{"compound": "Ca2Ir3Si", "space_group": "R-3m", "method": "PBEsol", "resistivity–mean free path product in the basal plane [10⁻¹⁶ Ω m²]": 15.93, "ρλ along the c-axis [10⁻¹⁶ Ω m²]": 12.97, "Voigt-Reuss-Hill Poisson ratio ν_VRH": 0.322, "longitudinal acoustic velocity (polycrystalline average) [km s⁻¹]": 4.720, "transverse sound velocity vt of the polycrystalline aggregate [km s⁻¹]": 2.419, "Debye temperature ΘD from the average sound velocity [K]": 314.2}
{"compound": "rhombohedral LaFeO3", "space_group": "R-3c", "method": "MACE-MPA-0 (machine-learned potential)", "V/N [A^3/atom]": 12.5, "experiment": "LaFeO3 (Pnma): volume 12.14 Å³/atom (275 K, diffraction)"}
{"compound": "skippenite (Bi2Se2Te)", "space_group": "R-3m", "system": "[1-100]–[11-20] shear strain: +3.6%", "method": "LDA", "remark": "without LO-TO splitting", "maximum zone-center phonon frequency (no LO-TO splitting) [cm-1]": 171, "experiment": "unstrained Bi2Se2Te (rhombohedral tetradymite-type, R-3m): highest zone-centre phonon 159 cm⁻¹ (300 K, polarised micro-Raman)"}
{"compound": "MgSO4", "space_group": "Pmn21", "method": "r2SCAN+D4", "calculated band gap Eg [eV]": 6.69}
{"compound": "aluminum arsenate", "space_group": "I-4", "system": "(001) in-plane biaxial strain of +1%", "method": "HSE06", "V/N [A^3/atom]": 17.1, "experiment": "unstrained AlAsO4 (P3121): volume 13.66 Å³/atom (diffraction)"}
{"compound": "Rb2K3NaF6", "space_group": "C2", "method": "LDA", "V/N [A^3/atom]": 18.1}
{"compound": "Sc6TeSe12", "space_group": "R-3", "method": "r²SCAN", "E_f [eV/atom]": -1.40}
{"compound": "Sn3TeS2Se3", "space_group": "P3m1", "method": "r2SCAN+D3(BJ)", "mean density of states in a window of roughly ±0.2 eV centred on EF [states/eV per atom]": 0.141}
{"compound": "RbCuCl2", "space_group": "P4/nmm", "method": "PET-OMat-S (machine-learned potential)", "remark": "without LO-TO splitting", "maximum zone-center phonon frequency (no LO-TO splitting) [cm-1]": 240}
{"compound": "Sr2Mn2OTe2F2", "space_group": "I4/mmm", "system": "uniaxial [110] strain of -1%", "method": "r²SCAN", "calculated band gap Eg [eV]": 1.16}
{"compound": "HfPdSi", "space_group": "C2/m", "method": "PBEsol", "V/N [A^3/atom]": 15.9, "experiment": "HfPdSi (Pnma): volume 16.05 Å³/atom (diffraction)"}
{"compound": "K2S2O5", "space_group": "P2_1/m", "system": "(001) in-plane biaxial strain of -2.25%", "method": "PBEsol", "lowest zone-center optical phonon frequency (negative if imaginary) [cm-1]": 48.63}